Q: What does G0W0 from r²SCAN give for BBaFO$_3$Zn in P-6, hexagonal?
A: The calculated G₀W₀ quasiparticle band gap is 6.49 eV.
Experimentally, it has an optical gap of 5.56 eV (UV cut-off).